First-principles data

At the GW (G0W0@HSE06) level, ordered Ge₀.₇₅Si₀.₂₅ [R3m] (+2% (0001) biaxial strain, out-of-plane dimension fixed) shows a computed band gap of 0.87 eV.
According to HSEsol, AuCs₂Cl [Fm3̄m] has a computed band gap of 3.73 eV.
At the DFT (r2SCAN) level, Cu₂LaSrSb₂ [P3̄m1] shows a computed band gap of 0.00 eV.
At the DFT (PBEsol) level, CuCo₃Ti₄ [Pmmm] ([100], [010] shear strain component = +3%) shows a computed band gap of 0.00 eV.
In the lab, ZnSe (F-43m) shows a band gap of 2.8 eV (0 K). At the DFT (r2SCAN) level, zinc-blende ZnSe [F-43m] shows a computed band gap of 1.87 eV.
According to RS-DDH, Lu₂BaSe₄ [Fd3̄m] has a computed band gap of 3.45 eV.
Experiment gives ZrTiBa2O6 (alloy, Pm-3m) a band gap of 3.3 eV (diffuse reflectance). At the hybrid DFT (HSE06) level, ZrTiBa₂O₆ [Amm2] shows a computed band gap of 4.38 eV.
At the r2SCAN+SOC level, BaSiF₆ (barium silicofluoride) [R3̄m] (ε_[0001] = +3%, uniaxial) shows a computed band gap of 8.61 eV.
At the HISS level, HgYCsBr₆ [P312] (at a pressure of 3 GPa) shows a computed band gap of 3.48 eV.
At the hybrid DFT (HSE06) level, ordered Pd₂Si₀.₅Ge₀.₅ [Imma] shows a computed band gap of 0.00 eV.
At the PBEsol0+SOC level, LiSc2NbO6 [R3] shows a computed band gap of 6.26 eV.
At the SCAN level, SnCu₄Pd [F4̄3m] shows a computed band gap of 0.00 eV.
In the lab, S (native sulfur, Fddd) shows a band gap of 2.6 eV (approximate). At the HSE06+D3 level, S (sulphur) [P3₂21] shows a computed band gap of 3.45 eV.
At the DD-r2SCANH level, OsCs₂O₂F₄ [C2/m] (ε_[001] = -2.4%, uniaxial) shows a computed band gap of 5.58 eV.
According to DFT (r2SCAN), Ti₂ZrHfSi₂ [Cm] has a computed band gap of 0.00 eV.
According to rev-vdW-DF2, PtZrS₂Te₂ [P3m1] has a computed band gap of 0.00 eV.
At the WC level, Pd2CuIn [P4/mmm] (on the lattice of Ag2CuIn) shows a computed band gap of 0.00 eV.
According to M06-SX, AgNaPo [P4/nmm] has a computed band gap of 0.37 eV.
At the DFT (r2SCAN) level, HgSnBiSb [I212121] shows a computed band gap of 0.00 eV.
According to HISS, ZnNi₂Sc₃ [P4/mmm] (same cell size and shape as Sc₃Pd₂Zn) has a computed band gap of 0.00 eV.
According to r2SCAN+SOC, CuNbTi₂ [Fm3̄m] has a computed band gap of 0.00 eV.
At the N12-SX level, CaCsAs [P4/nmm] shows a computed band gap of 2.14 eV.
At the hybrid DFT (HSE06) level, CdLi₂SiSe₂STe [Cm] ((001) plane strained biaxially by +0.8%) shows a computed band gap of 2.46 eV.
At the HSEsol level, Ga₂AlAu₃Se₆ [C2/m] shows a computed band gap of 1.06 eV.